Computed values

Cl6 Cs2 Sb1 [#141], (100) in-plane biaxial strain of -1.5% by MACE-MPA-0 (machine-learned potential) => V/N 35.8 Å^3/atom
Y3TlZnP4 [P-43m] by LDA => computed smallest direct gap 1.702 eV
Bi1 Fe2 O6 Ru1 [#146] by MACE-MPA-0 (machine-learned potential) => second-order elastic constant C$_{44}$ 33.60 GPa
Be1 Cd2 Pb1 Se4 [#25] by PBEsol => reciprocal of the direction-averaged inverse hole effective mass 0.417 m_e
Cu3 Te2 [#99], (001) in-plane biaxial strain of +4.5% by PBE => computed electronic band gap 0.00 eV
S1 Sb2 Te2 [#160], P = 6 GPa by PBE+D3(BJ) => lowest zone-center optical phonon frequency (negative if imaginary) 64.73 cm-1
Nb2VN3 [P-6m2] by HSE06 => computed electronic band gap 0.00 eV
Ga3 Nd1 [#221], (001) in-plane biaxial strain of -0.8% by PBEsol => crystallographic density D$_x$ 7.695 g/cm3, mean NN distance 2.986 Å, shortest Ga nearest-neighbour distance 2.986 Å, longest Ga–neighbour distance in the first coordination sphere 3.005 Å, out-of-plane strain normal to (001) 0.478 %
CdHg5Se6 [Pm] by Stillinger-Weber (force field) => B$_0$ 52 GPa
LiAgCl2 [R-3m], -2% uniaxial strain along [0001] by PBE0@PBE => computed electronic band gap 4.86 eV
Ge1 Ni4 O8 Si1 [#216] by LDA (remark: doubtful: the gap is so narrow that the bands may be inverted) => reciprocal of the direction-averaged inverse hole effective mass 1.658 m_e
NiAs-type CrTe [#194], magnetic ordering: ferromagnetic by PBE (remark: doubtful: it includes the strain energy of another functional's geometry) => E$_{form}$ -0.01 eV per atom
RuPdNiSi6 [Imm2] by PET-OMat-S (machine-learned potential) => lowest zone-center optical phonon frequency (negative if imaginary) 79.43 cm-1
ScGeSbSe4 [Cmme] by PET-OMat-S (machine-learned potential) => E$_{form}$ -0.64 eV per atom
As5 Ga6 P1 [#156], cell parameters taken from Al$_6$PAs$_5$ by HSE06 => computed electronic band gap 1.49 eV
As3 I3 P2 Ti2 [#8] by PET-OMat-S (machine-learned potential) (remark: doubtful: it includes the strain energy of another functional's geometry) => E$_{form}$ -0.26 eV per atom
Cu2 O10 Se2 Tl1 [#12], (001) in-plane biaxial strain of -1.5% by PBEsol (remark: doubtful) => net magnetization 0.07 Bohr magnetons per atom
Cr1 N2 Ti1 [#123] by LDA => density of states within about 0.2 eV of the Fermi energy 0.510 states/eV per atom, ⟨v$_F$⟩ 4.127 10⁵ m/s, spin polarization near the Fermi level 19.04 %, largest local spin magnetic moment μ$_{spin}$ 2.005 μ_B
Al2 Cu1 [#139], P = 3 GPa by PBEsol => lowest zone-center optical phonon frequency (negative if imaginary) 175.5 cm-1
wurtzite BN, (10-10) in-plane biaxial strain of +1% by PBEsol => V/N 6.0 Å^3/atom; vs experiment: unstrained BN (F-43m): volume 5.91 Å³/atom (diffraction)
SiS2-type BeBr$_2$, +3% uniaxial deformation along [001], cell otherwise fixed by PBE+D3(BJ) => lowest zone-center optical phonon frequency (negative if imaginary) 49.16 cm-1, mean electronic dielectric constant ε$_∞$ 3.058, static refractive index n(0) averaged over directions 1.749
Pb3ZrO5 [I4/mcm] by PBEsol => crystallographic density D$_x$ 9.106 g/cm3, mean NN distance 2.199 Å, a-axis lattice constant 6.925 Å, unit cell dimension c 12.06 Å, ⟨d$_{NN}$⟩ (Zr site, 4-fold coordination) 1.958 Å
L12 Pt$_3$Ga [#221] by RPBE (remark: doubtful) => ⟨v$_F$⟩ 3.574 10⁵ m/s
Be3 Bi2 In1 P1 [#187] by r2SCAN => density of states within about 0.2 eV of the Fermi energy 0.341 states/eV per atom
N1 Na3 [#194] by HSE06 => computed smallest direct gap 0.154 eV
TaNbP2 [Imm2] by LDA (remark: without LO-TO splitting) => top zone-centre optical mode 405 cm-1
As1 Ga6 P5 [#8] by HSEsol => computed smallest direct gap 2.214 eV
Lu1 O8 Si2 Ta1 [#82], (001) in-plane biaxial strain of -1.2% by PBE => reciprocal of the direction-averaged inverse hole effective mass 1.536 m_e, strain energy per atom 4.598 meV atom⁻¹, half-trace of the in-plane stress tensor (compression negative) -5.949 GPa
In1 O3 W1 [#221], initialized in the R3c phase by PBE => V/N 12.9 Å^3/atom
Ge4SSe3 [Pm] by GW (G0W0 from PBEsol) => computed smallest direct gap 1.469 eV
O6 Sn1 Sr2 Ti1 [#225], +2.4% uniaxial deformation along [110], cell otherwise fixed by PBEsol => strain energy per atom 6.161 meV atom⁻¹, tension-positive uniaxial stress 6.771 GPa
Li5NaCl6 [C2/m] by revPBE+D3 => computed electronic band gap 6.64 eV